At the HISS level, a (100) slab of Au3Ag8 (C2/m, #12) (thickness t = 13.1 Å) shows a calculated E_gap of 0.0 eV.
According to HISS, a (100) slab of Zn2In3 (P4/mbm, #127) (thickness t = 10.8 Å) has a calculated E_gap of 0.0 eV.
At the HSE06 level, a (001) film of NbGe (about 10 Å thick) shows a calculated E_gap of 0.0 eV.
According to HSE06, a (0001) slab of TiRh3 (P63/mmc, #194) (thickness t = 10.8 Å) has a calculated E_gap of 0.0 eV. Experiment gives bulk TiRh3 (Pm-3m) a band gap of 0 eV (a metal, no gap).
According to BEEF-vdW, the (110) surface of Pd4Cu (I4/mmm) (5.8 Å film) has a calculated E_gap of 0.0 eV.
According to r²SCAN, a (11-20) slab of CaMgCu2P2 (P-3m1, #164) (thickness t = 7.9 Å) has a calculated E_gap of 0.4 eV.
According to GLLB-SC, a 2D slab of ordered MoSe1.5Te0.5 (P2/m, #10) (1-layer-thick film) has a calculated E_gap of 2.0 eV. As measured, MoSe1.5Te0.5 (alloy, P63/mmc) has an optical gap of 1.42 eV (1 layer, photoluminescence peak).
At the HSE06 level, a (10-10) slab of Co2AuCuSn4 (P-3m1, #164) (thickness t = 10.5 Å) shows a calculated E_gap of 0.0 eV.
At the HSEsol level, Ti5ReMo2 (Pmm2, #25) shows a calculated E_gap of 0.0 eV.
At the SOGGA level, In3AlGaP5 (Pm) shows a calculated E_gap of 0.9 eV.
According to HSE06, a film, in (100) orientation, of LaBi3 (thickness ≈ 9 Å, indexed as {110} in the underlying tetragonal cell, Sb substituted for the outermost Bi) has a calculated E_gap of 0.0 eV.
At the HSE06 level, a (11-20) slab of PdAuIn (R-3m, #166) (thickness t = 4.4 Å) shows a calculated E_gap of 0.0 eV.
According to HISS, a (100) film of Ti5Sn (about 8 Å thick) has a calculated E_gap of 0.0 eV.
According to r2SCAN+D3(BJ), BiSb2Te4 (R-3m, #166) has a calculated E_gap of 0.0 eV.
At the HSE06 level, a (101) slab of Pd5Ni (P4/mmm, #123) (thickness t = 5.3 Å) shows a calculated E_gap of 0.0 eV.
According to HISS, a (101) slab of Ti5AlPb2 (I4/mcm, #140) (thickness t = 11.6 Å) has a calculated E_gap of 0.0 eV.
According to HSEsol, a 2D slab of platinum(IV) selenide (R-3m, #166) (1-layer-thick film) has a calculated E_gap of 1.9 eV. As measured, PtSe2 (layered 1T, P-3m1) has a band gap of 1.8 eV (monolayer, scanning tunneling spectroscopy).
At the LDA level, a (11-20) slab of RuNi2Cu2 (R-3m, #166) (thickness t = 8.9 Å) shows a calculated E_gap of 0.0 eV.
According to HSEsol, Be2ZnCd2SSe4 (Cm, #8) has a calculated E_gap of 2.4 eV.
According to PBEsol, TiCu5Au4 (C2/m, #12) has a calculated E_gap of 0.0 eV.
According to HSE06, ordered La2TiN2Te1.5S0.5 (Amm2, #38) has a calculated E_gap of 0.8 eV.
According to PBEsol, HgIn2PbCl4 (C2/m) has a calculated E_gap of 0.8 eV.
According to PBEsol, the (101) surface of Co3Pt2Al (P4/mmm) (10.4 Å film) has a calculated E_gap of 0.0 eV.
According to HSE12s, ordered La4AlSbSe0.5S1.5 (C2/m, #12) has a calculated E_gap of 0.0 eV.